Computed values

According to MACE-MPA-0 (machine-learned potential), LuNi (space group Pnma) has a volume of 18.8 Å³/atom.
At the SevenNet-l3i5 (machine-learned potential) level, AgAuSn (space group F-43m) shows a volume of 23.1 Å³/atom.
According to r²SCAN, Sn$_2$HgBi$_2$ (space group P4/mbm) has a volume of 30.7 Å³/atom.
At the r²SCAN level, CuAgIn$_4$Sb$_2$Se$_4$ (space group C222) shows a volume of 29.1 Å³/atom.
At the PBEsol level, ZrCoSi (space group P4/nmm) shows a volume of 14.6 Å³/atom.
At the SevenNet-0 (machine-learned potential) level, MgYRh (space group Pnma) shows a volume of 21.0 Å³/atom.
At the HISS level, HfTa (space group Pm-3m) shows a volume of 20.3 Å³/atom.
At the r²SCAN level, Co7Cu3 (space group Amm2) shows a volume of 11.0 Å³/atom.
According to MACE-MPA-0 (machine-learned potential), LaSc3O6 (space group R3) has a volume of 13.0 Å³/atom.
At the HSE06 level, Cu4La3SbO4S2Se2 (space group I4mm) shows a volume of 17.1 Å³/atom.
According to r2SCAN+D3(BJ), tantalum(IV) telluride (space group R3m) has a volume of 27.1 Å³/atom. Measurements on TaTe2 (C2/m) find a volume of 26.32 Å³/atom (diffraction).
According to PBEsol, VRh3Ga2 (space group P4/mmm) has a volume of 13.3 Å³/atom.